| compound | symmetry | case | method | remark | result | observed |
|---|---|---|---|---|---|---|
| Mo<sub>2</sub>SiGe<sub>3</sub> | Cm | - | WC | doubtful: the average over energy may be far from the value at the Fermi level itself, and can even change the other way | density of states within about 0.2 eV of the Fermi level 0.176 states/eV per atom | - |
| alpha-PbO2-type SnO<sub>2</sub> | - | - | GGA-PBEsol | doubtful | mean electronic relative permittivity 4.833; long-wavelength refractive index (mean over directions) 2.198 | SnO2 (P42/mnm): electronic permittivity 4.1 (approximate value); SnO2 (rutile, P42/mnm): refractive index 2 (approximate) |
| N<sub>2</sub>H<sub>8</sub>AtCl | F-43m | pressure: 1.5 GPa | r2SCAN+D3(BJ) | - | volume 11.2 Å³ per atom | - |
| fluorite-type PtAl<sub>2</sub> | - | uniaxially strained by -1.2% along [111] | r²SCAN | - | volume 17.1 Å³ per atom | unstrained PtAl2 (Fm-3m): volume 17.20 Å³/atom (diffraction) |
| Ca<sub>2</sub>Sn<sub>3</sub>Al | Cm | - | GGA-PBEsol | - | density of states within about 0.2 eV of the Fermi level 0.497 states/eV per atom; shear modulus (Hill average) 18.05 GPa; Young's modulus (Hill average) 47.77 GPa; Poisson's ratio (Hill average) 0.324; longitudinal speed of sound in a polycrystal 3.748 km/s; transverse speed of sound in a polycrystal 1.915 km/s | - |
| Ag<sub>3</sub>NbSe<sub>4</sub> | P-43m | - | PET-OMat-S (machine-learned potential) | - | bulk modulus 22 GPa | - |
| KS8 | I-4m2 | - | DFT-LDA | - | density of states within about 0.4 eV of the Fermi level 0.380 states/eV per atom | - |
| Fr<sub>2</sub>CsBiH<sub>2</sub>F<sub>4</sub> | I4/mmm | - | SCAN+rVV10 | - | hole mass (harmonic mean over directions) 0.604 m_e | - |
| In3Al2NAs4 | R3m | - | GGA-PBEsol | - | density of states within about 0.2 eV of the Fermi level 0.075 states/eV per atom | - |
| Zn<sub>4</sub>S<sub>3</sub>Se | I4/mmm | - | HSE | without LO-TO splitting | highest zone-center phonon 263 cm⁻¹ | - |
| Au<sub>5</sub>InP | P4/mmm | - | GGA-PBEsol | - | lowest optical phonon at the zone centre (negative if imaginary) 41.37 cm⁻¹; resistivity from phonons at 300 K (in the basal plane) 28.54 μΩ cm; resistivity from phonons at 300 K (along c) 39.88 μΩ cm; electron-phonon coupling constant λ 0.972; electrons' mean free path at 300 K 4.236 nm | - |
| Ga3AlSbAs3 | Amm2 | - | r²SCAN | - | theoretical band gap 0.70 eV | - |
| Ta<sub>5</sub>C<sub>2</sub>Ge<sub>2</sub>Sn | R3m | - | GGA-PBEsol | - | volume 17.4 Å³ per atom | - |
| LuSnSbTe<sub>4</sub> | R3m | - | r2SCAN+rVV10 | - | volume 32.3 Å³ per atom | - |
| Pd<sub>3</sub>Al | I4/mmm | - | PET-OMAD-S (machine-learned potential) | - | volume 14.3 Å³ per atom | - |
| KNaAg<sub>2</sub>Se<sub>2</sub> | P-3m1 | - | WC | - | volume 23.8 Å³ per atom | - |
| Rb2InGaS4 | P2/m | - | SevenNet-l3i5 (machine-learned potential) | - | formation energy -0.82 eV per atom | - |
| WVS3Se | P3m1 | - | GGA-PBEsol | - | density of states within about 0.2 eV of the Fermi level 0.339 states/eV per atom; spin polarisation near the Fermi level -45.62 %; largest spin moment on one atom 0.897 μB | - |
| TaFeCoSi | F-43m | - | DFT-LDA | - | density of states within about 0.2 eV of the Fermi level 0.378 states/eV per atom; mean Fermi velocity 2.246 10⁵ m/s; spin polarisation near the Fermi level 47.98 %; largest spin moment on one atom 1.007 μB | - |
| ZrAgNi<sub>4</sub> | F-43m | - | MACE-MPA-0 (machine-learned potential) | - | lowest optical phonon at the zone centre (negative if imaginary) 115.4 cm⁻¹ | - |
| Ag<sub>2</sub>HgGeS<sub>2</sub>Te<sub>2</sub> | C2 | - | GGA-PBEsol | - | formation energy -0.14 eV per atom | - |
| Mn<sub>3</sub>Si | Pm-3m | using the Mn<sub>3</sub>Ge cell parameters | r²SCAN | without LO-TO splitting | highest zone-center phonon 258 cm⁻¹ | - |
| WVSe<sub>3</sub>Te | P3m1 | - | HSE06+D3(BJ) | - | formation energy -0.61 eV per atom | - |
| MgCdHg<sub>2</sub>SeTe<sub>3</sub> | Cm | - | GGA-PBEsol | - | formation energy -0.39 eV per atom | - |
| L10 FePt | - | - | DFT-LDA | - | density of states within about 0.2 eV of the Fermi level 0.677 states/eV per atom; mean Fermi velocity 4.783 10⁵ m/s; spin polarisation near the Fermi level -25.07 %; largest spin moment on one atom 2.776 μB | ordered moment 2.8 μB (for Fe, by neutron diffraction, on a bulk sample) |
| hafnon (HfSiO<sub>4</sub>) | - | +1.5% shear deformation between [110] and [001] | r²SCAN | - | energy relative to the unstrained cell 0.904 meV/atom; shear stress 1.790 GPa | - |
| MgZrRuAu | P4mm | - | r²SCAN | - | density of states within about 0.2 eV of the Fermi level 0.480 states/eV per atom; mean Fermi velocity 4.895 10⁵ m/s; Drude plasma energy (mean over directions) 4.838 eV; Drude plasma energy (in the basal plane) 4.349 eV; Drude plasma energy (along c) 5.691 eV; resistivity times mean free path, ρλ (mean over directions) 13.23 10⁻¹⁶ Ω m² | - |
| Ti<sub>2</sub>ZnN MAX phase | - | -1% (0001) biaxial strain | PET-MAD-S 1.6 (machine-learned potential) | - | lowest optical phonon at the zone centre (negative if imaginary) 76.65 cm⁻¹ | - |
| Ba2SH2 | P-3m1 | - | r²SCAN | - | theoretical band gap 2.44 eV | - |
| ZrIn<sub>2</sub>Al | I-4m2 | - | AM05 | - | formation energy -0.30 eV per atom | - |
| Cd<sub>2</sub>Zn<sub>3</sub>S<sub>3</sub>Se<sub>2</sub> | R3m | - | r²SCAN | doubtful | lattice thermal conductivity along the c axis at 300 K 3.932 W/(m K) | - |
| Ra<sub>2</sub>LaSbO<sub>6</sub> | R-3 | uniaxially strained by +0.75% along [11-20] | HSE | - | theoretical band gap 5.55 eV | - |